TiSn3Se8 (P2/m), +1.2% uniaxial strain along [100] | r²SCAN+D3(BJ) | lattice constant a: 6.665 Å | lattice constant b: 3.753 Å | lattice constant c: 12.17 Å | density: 5.649 g/cm³ | mean distance to the nearest neighbour: 2.655 Å | shortest distance from Se to its first shell of neighbours: 2.589 Å
Cu2SiS2Te (Imm2), at 4 GPa | r2SCAN | lattice constant a: 3.828 Å | lattice constant b: 11.06 Å | lattice constant c: 5.436 Å | density: 5.004 g/cm³ | mean distance to the nearest neighbour: 2.229 Å | shortest distance from S to its first shell of neighbours: 2.110 Å
SrBi<sub>2</sub>O<sub>6</sub> (P-31m) | r2SCAN | lattice constant a: 5.571 Å | lattice constant c: 5.366 Å | density: 6.925 g/cm³ | mean distance to the nearest neighbour: 2.163 Å | shortest distance from O to its first shell of neighbours: 2.113 Å | longest distance from O to its first shell of neighbours: 2.113 Å; vs lab value: a = 5.541, c = 5.34 Å (diffraction)
W<sub>3</sub>Fe<sub>5</sub> (P4/mmm), at a pressure of 3 GPa | r2SCAN | lattice constant a: 2.980 Å | lattice constant c: 11.65 Å | density: 13.33 g/cm³ | mean distance to the nearest neighbour: 2.537 Å | shortest distance from W to its first shell of neighbours: 2.579 Å | longest distance from W to its first shell of neighbours: 3.033 Å
MgLaY (Cmcm) | r2SCAN | lattice constant a: 5.453 Å | lattice constant b: 12.64 Å | lattice constant c: 5.454 Å | density: 4.453 g/cm³ | mean distance to the nearest neighbour: 3.339 Å
WMoS<sub>3</sub>Se (P3m1), +3.6% uniaxial deformation along [0001] | r²SCAN+D3(BJ) | lattice constant a: 3.198 Å | lattice constant c: 12.97 Å | density: 6.576 g/cm³ | mean distance to the nearest neighbour: 2.427 Å | shortest distance from Se to its first shell of neighbours: 2.521 Å | longest distance from Se to its first shell of neighbours: 2.521 Å
OsGaCl<sub>6</sub> (R-3m) | r2SCAN (remark: not the ground state; doubtful: two programs disagree under PBEsol) | lattice constant a: 12.20 Å
vanadia (P-1) | rVV10 (remark: doubtful) | lattice constant a: 4.282 Å | lattice constant c: 6.724 Å
Th3P4-type trizirconium tetranitride | HSE06 | lattice constant a: 6.737 Å | density: 7.163 g/cm³ | mean distance to the nearest neighbour: 2.211 Å | shortest distance from N to its first shell of neighbours: 2.211 Å | longest distance from N to its first shell of neighbours: 2.633 Å; vs lab value: a = 6.74 Å (powder), density 7.15 g/cm³ (cubic (c-Zr3N4))
La<sub>2</sub>GaAl<sub>2</sub>Ge (P-6m2), +0.5% equibiaxial strain in (0001) | r2SCAN | lattice constant a: 4.341 Å | lattice constant c: 8.926 Å | density: 5.405 g/cm³ | mean distance to the nearest neighbour: 2.789 Å | shortest distance from Ga to its first shell of neighbours: 2.506 Å | longest distance from Ga to its first shell of neighbours: 2.506 Å
Zr<sub>2</sub>N<sub>2</sub>Se (C2/m) | HSE06 | lattice constant a: 3.633 Å | lattice constant c: 6.632 Å | density: 6.338 g/cm³ | mean distance to the nearest neighbour: 2.295 Å | mean distance from Zr to its 4 nearest neighbours: 2.146 Å
Sr<sub>2</sub>YAgSe<sub>4</sub> (P2/m), at a pressure of 2 GPa | r2SCAN | lattice constant a: 7.253 Å | lattice constant b: 4.230 Å | lattice constant c: 7.319 Å | density: 5.409 g/cm³ | mean distance to the nearest neighbour: 2.918 Å | shortest distance from Y to its first shell of neighbours: 2.860 Å
RbBeCl<sub>3</sub> (Cmc2<sub>1</sub>), +1.6% uniaxial deformation along [001] | r2SCAN | lattice constant a: 6.898 Å | lattice constant c: 5.851 Å | density: 2.450 g/cm³ | mean distance to the nearest neighbour: 2.275 Å | shortest distance from Rb to its first shell of neighbours: 3.367 Å | longest distance from Rb to its first shell of neighbours: 3.871 Å
PtCu<sub>2</sub>Al (P2/m) | r2SCAN | lattice constant a: 4.355 Å | lattice constant b: 2.785 Å | lattice constant c: 4.541 Å | density: 11.02 g/cm³ | mean distance to the nearest neighbour: 2.585 Å | β of the conventional cell: 107.2 °
Cs2AgAuTiS4 (C222), at 2 GPa | r2SCAN | lattice constant a: 5.859 Å | lattice constant b: 13.53 Å | lattice constant c: 5.962 Å | density: 5.249 g/cm³ | mean distance to the nearest neighbour: 2.597 Å | shortest distance from Ag to its first shell of neighbours: 2.534 Å
CsYSnCl6 (P312), -0.75% biaxial strain in the (0001) plane | r2SCAN | lattice constant a: 7.187 Å | lattice constant c: 7.617 Å | density: 2.696 g/cm³ | mean distance to the nearest neighbour: 2.765 Å | shortest distance from Cl to its first shell of neighbours: 2.648 Å | longest distance from Cl to its first shell of neighbours: 2.837 Å
Mg2Hg2SSe3 (P3m1) | HSE06 | lattice constant a: 4.256 Å | lattice constant c: 13.78 Å | density: 5.523 g/cm³ | mean distance to the nearest neighbour: 2.567 Å | shortest distance from S to its first shell of neighbours: 2.458 Å | longest distance from S to its first shell of neighbours: 2.584 Å
BiGaO<sub>3</sub> (Cm), +1% equibiaxial strain in (001) | HSE06 | lattice constant a: 5.316 Å | lattice constant b: 5.284 Å | lattice constant c: 4.757 Å | density: 8.136 g/cm³ | mean distance to the nearest neighbour: 1.949 Å | shortest distance from Ga to its first shell of neighbours: 1.824 Å
Al2In2PAs3 (C2/m), +2.4% biaxial strain in the (001) plane | PBEsol | lattice constant a: 13.11 Å | lattice constant b: 3.897 Å | lattice constant c: 6.449 Å | density: 5.512 g/cm³ | mean distance to the nearest neighbour: 2.646 Å | shortest distance from As to its first shell of neighbours: 2.677 Å
CrRh (Pmma) | PBEsol | lattice constant a: 4.142 Å | lattice constant b: 2.627 Å | lattice constant c: 4.553 Å | density: 10.38 g/cm³ | mean distance to the nearest neighbour: 2.547 Å
Ta<sub>2</sub>NbRu<sub>6</sub>Pt<sub>3</sub> (C2/m), at a pressure of 8 GPa | r2SCAN | lattice constant a: 9.391 Å | lattice constant b: 5.497 Å | lattice constant c: 6.689 Å | density: 15.84 g/cm³ | mean distance to the nearest neighbour: 2.719 Å | shortest distance from Nb to its first shell of neighbours: 2.720 Å
ordered Sn<sub>0.125</sub>Ge<sub>0.625</sub>Si<sub>0.25</sub> (R3m) | r2SCAN | lattice constant a: 4.052 Å | lattice constant c: 39.75 Å | density: 4.742 g/cm³ | mean distance to the nearest neighbour: 2.442 Å
HfNi2Si2 (I4/mmm) | r2SCAN | lattice constant a: 3.722 Å | lattice constant c: 9.607 Å | density: 8.784 g/cm³ | mean distance to the nearest neighbour: 2.370 Å
silicon monotelluride (Cmc2<sub>1</sub>) | r²SCAN+D3(BJ) | lattice constant a: 3.832 Å | lattice constant b: 14.73 Å | lattice constant c: 4.059 Å | density: 4.515 g/cm³ | mean distance to the nearest neighbour: 2.449 Å | shortest distance from Si to its first shell of neighbours: 2.365 Å
D019 WCo<sub>3</sub> | r2SCAN | lattice constant a: 5.053 Å | lattice constant c: 4.109 Å | density: 13.19 g/cm³ | mean distance to the nearest neighbour: 2.483 Å | shortest distance from W to its first shell of neighbours: 2.527 Å | longest distance from W to its first shell of neighbours: 2.539 Å; vs lab value: a = 5.12, c = 4.116 Å (quoted from experiment)
BaCa<sub>4</sub>Cd (P4/mmm), -1.5% equibiaxial strain in (001) | r2SCAN | lattice constant a: 3.929 Å | lattice constant c: 15.84 Å | density: 2.786 g/cm³ | mean distance to the nearest neighbour: 3.622 Å | shortest distance from Cd to its first shell of neighbours: 3.316 Å | longest distance from Cd to its first shell of neighbours: 3.316 Å
bismuth oxyselenide (I4/mmm) | r2SCAN | lattice constant a: 3.896 Å | lattice constant c: 12.29 Å | density: 9.416 g/cm³ | mean distance to the nearest neighbour: 2.516 Å | shortest distance from Se to its first shell of neighbours: 3.296 Å | longest distance from Se to its first shell of neighbours: 3.896 Å; vs lab value: a = 3.88, c = 12.16 Å (tetragonal layered)
MgCdSeS (Pmm2), -0.75% equibiaxial strain in (001) | HSE06 | lattice constant a: 3.836 Å | lattice constant b: 5.409 Å | lattice constant c: 7.793 Å | density: 5.088 g/cm³ | mean distance to the nearest neighbour: 2.682 Å | shortest distance from Se to its first shell of neighbours: 2.667 Å
Hf<sub>2</sub>AlC (C2/m) | r2SCAN | lattice constant a: 5.652 Å | lattice constant b: 3.264 Å | lattice constant c: 7.409 Å | density: 9.950 g/cm³ | mean distance to the nearest neighbour: 2.445 Å | mean distance from C to its 6 nearest neighbours: 2.261 Å; vs lab value: Hf2AlC (P63/mmc): density 9.94 g/cm³ (theoretical density from lattice parameters)
zirconium(IV) molybdate (Pmn2<sub>1</sub>), +1% uniaxial deformation along [010] | r2SCAN | lattice constant a: 5.889 Å | lattice constant b: 7.414 Å | lattice constant c: 9.176 Å | density: 3.408 g/cm³ | mean distance to the nearest neighbour: 1.782 Å | shortest distance from Zr to its first shell of neighbours: 2.050 Å; vs lab value: ZrMo2O8 (Pmn21): a = 5.88, b = 7.316, c = 9.139 Å (295 K, time-of-flight neutron powder diffraction, on the paper's own axes); unstrained ZrMo2O8 (phase not stated): density 3.9 g/cm³
HfZrS<sub>3</sub>Se (Cm) | r²SCAN+D3(BJ) | lattice constant a: 13.53 Å | lattice constant b: 3.681 Å | lattice constant c: 6.369 Å | density: 5.280 g/cm³ | mean distance to the nearest neighbour: 2.563 Å | β of the conventional cell: 118.1 °
Zr2Se (P63/mmc) | r2SCAN | lattice constant a: 3.510 Å | lattice constant c: 12.34 Å | density: 6.597 g/cm³ | mean distance to the nearest neighbour: 2.775 Å | shortest distance from Zr to its first shell of neighbours: 2.775 Å | longest distance from Zr to its first shell of neighbours: 2.775 Å